{"formula": "Pb3S2Cl2", "sg": "C2/m", "xc": "PBEsol", "effective mass of electrons [mₑ]": 0.29}
{"formula": "Mo₂W₂SSe₇", "sg": "P3m1, no. 156", "xc": "rVV10", "remark": "without LO-TO splitting", "highest Γ-point phonon frequency [cm-1]": 407}
{"formula": "pyrite-type GeN₂", "case": "+0.5% biaxial strain in the (001) plane", "xc": "r2SCAN+D3(BJ)", "static dielectric constant κ": 14.7}
{"formula": "ZrV3C4", "sg": "Pm-3m", "xc": "WC", "DOS near EF (about ±0.2 eV) [states/eV per atom]": 0.562, "polycrystalline shear modulus in the Voigt-Reuss-Hill approximation [GPa]": 193.4, "Young's modulus (Voigt–Reuss–Hill average) [GPa]": 472.1, "elastic modulus C11 [GPa]": 590.4, "elastic modulus C12 [GPa]": 126.7, "elastic modulus C44 [GPa]": 171.3}
{"formula": "GaSc₅N₆", "sg": "P2/m, no. 10", "xc": "PBEsol", "remark": "without LO-TO splitting", "highest Γ-point phonon frequency [cm-1]": 659}
{"formula": "RuNbTa₂", "sg": "P4/mmm, no. 123", "xc": "r2SCAN", "DOS near EF (about ±0.2 eV) [states/eV per atom]": 0.473, "average Fermi velocity [10⁵ m/s]": 5.777}
{"formula": "ZrHfCTe", "sg": "P6̄m2, no. 187", "xc": "vdW-DF-C09", "remark": "doubtful: it includes the strain energy of another functional's geometry", "formation energy per atom [eV per atom]": -0.99}
{"formula": "ordered Mo₀.₇₅W₀.₂₅O₃", "sg": "Cm, no. 8", "case": "-1.2% biaxial strain in the (001) plane", "xc": "PBEsol", "minimum optical phonon frequency ω_min at the Γ point (imaginary modes negative) [cm-1]": -74.64}
{"formula": "Nb₄Ta₃", "sg": "I4/mmm, no. 139", "case": "-0.75% biaxial strain in the (110) plane", "xc": "HSEsol", "DOS near EF (about ±0.2 eV) [states/eV per atom]": 1.104, "energy difference ΔE with respect to the unstrained lattice [meV per atom]": 0.945, "mean in-plane stress (negative in compression) [GPa]": -1.455}
{"formula": "Fe₃YLa₂Si₆", "sg": "C2/m, no. 12", "case": "+2.25% shear strain between [100] and [010]", "xc": "PBEsol", "minimum optical phonon frequency ω_min at the Γ point (imaginary modes negative) [cm-1]": 104.5}
{"formula": "GaInSeTe", "sg": "P3m1, no. 156", "case": "-0.5% biaxial strain in the (0001) plane", "xc": "r2SCAN+D3(BJ)", "energy difference ΔE with respect to the unstrained lattice [meV per atom]": 0.410, "mean in-plane stress (negative in compression) [GPa]": -0.441}
{"formula": "InK₅O₄", "sg": "P2/m, no. 10", "xc": "PBEsol", "compression modulus [GPa]": 7}
{"formula": "AlZn₃ScO₆", "sg": "R3m, no. 160", "xc": "PET-MAD-S 1.6+D3(BJ) (machine-learned potential)", "polycrystalline shear modulus in the Voigt-Reuss-Hill approximation [GPa]": 58.25, "Young's modulus (Voigt–Reuss–Hill average) [GPa]": 157.1, "elastic modulus C11 [GPa]": 259.1, "elastic modulus C12 [GPa]": 136.3, "elastic modulus C13 [GPa]": 117.2, "elastic modulus C33 [GPa]": 299.9}
{"formula": "RbAgTl2BrCl3", "sg": "Pm", "xc": "r2SCAN", "mean bond length between the Ag site and its 6 nearest neighbours [Å]": 2.974}
{"formula": "In₂BNAs₂", "sg": "Cm, no. 8", "xc": "PBEsol", "Debye temperature ΘD from the average sound velocity [K]": 329.9}
{"formula": "WOBr₃", "sg": "C2/m, no. 12", "case": "-2% uniaxial strain along [100]", "xc": "rVV10", "DOS near EF (about ±0.2 eV) [states/eV per atom]": 0.966}
{"formula": "Cu₄PtIr₃", "sg": "P4/mmm, no. 123", "xc": "PBEsol", "remark": "without LO-TO splitting", "highest Γ-point phonon frequency [cm-1]": 252}
{"formula": "γ-TeO₂", "sg": "P2₁2₁2₁, no. 19", "case": "+4.5% shear strain between [010] and [001]", "xc": "N12", "static dielectric constant κ": 15.3, "measured": "unstrained TeO2 (paratellurite, P41212): static permittivity 23.44 (single crystal, 300 K)"}
{"formula": "MoZnO₄", "sg": "C2/c, no. 15", "xc": "HSE06", "V/N [A^3/atom]": 11.7, "measured": "MoZnO4 (P-1): volume 14.27 Å³/atom (diffraction)"}
{"formula": "Hf3S4Se2", "sg": "P3m1", "xc": "DD-RSH-CAM", "computed Eg^dir [eV]": 2.305}
{"formula": "ordered AuBr₁.₅Cl₀.₅", "sg": "Pm, no. 6", "case": "at 4 GPa", "xc": "optB86b-vdW", "computed E_gap [eV]": 0.00}
{"formula": "Ta2PtPd", "sg": "Cmmm", "case": "+1% biaxial strain in the (001) plane", "xc": "BEEF-vdW", "DOS near EF (about ±0.2 eV) [states/eV per atom]": 0.699, "average Fermi velocity [10⁵ m/s]": 5.092, "mean in-plane stress (negative in compression) [GPa]": 4.419}
{"formula": "W2MoSi", "sg": "Ama2", "xc": "HSE06", "remark": "doubtful", "DOS near EF (about ±0.2 eV) [states/eV per atom]": 0.322}
{"formula": "Al₃In₂P₄Sb", "sg": "R3m, no. 160", "case": "+2% biaxial strain in the (11-20) plane", "xc": "HSE06", "minimum optical phonon frequency ω_min at the Γ point (imaginary modes negative) [cm-1]": 44.75}
{"formula": "ZnCd₃S₃Se", "sg": "R3m, no. 160", "xc": "PBEsol", "Debye temperature ΘD from the average sound velocity [K]": 231.9}
{"formula": "CuCd₂Ti₆", "sg": "Fmmm, no. 69", "case": "+2.25% uniaxial strain along [010]", "xc": "PET-MAD-S 1.6 (machine-learned potential)", "minimum optical phonon frequency ω_min at the Γ point (imaginary modes negative) [cm-1]": 82.16}
{"formula": "VTi₃Zr₂O₂", "sg": "Imm2, no. 44", "case": "-3.6% uniaxial strain along [010]", "xc": "HSE12s", "V/N [A^3/atom]": 13.8}
{"formula": "ZnCuP2O7", "sg": "P1", "xc": "HSE06", "computed E_gap [eV]": 3.61}
{"formula": "NbSrF₇", "sg": "P2₁/m, no. 11", "xc": "r2SCAN", "ε∞ (isotropic average)": 2.478, "direction-averaged n(0)": 1.574}
{"formula": "BaVO2H", "sg": "P4/mmm", "xc": "r2SCAN+rVV10", "V/N [A^3/atom]": 12.4}
{"formula": "Ag₂TeI₆", "sg": "R3̄, no. 148", "xc": "HSE06+D3", "minimum optical phonon frequency ω_min at the Γ point (imaginary modes negative) [cm-1]": 12.30}
{"formula": "SC16 GaAs", "xc": "r2SCAN50", "computed Eg^dir [eV]": 2.052, "measured": "GaAs (zincblende, F-43m): band gap 1.43 eV"}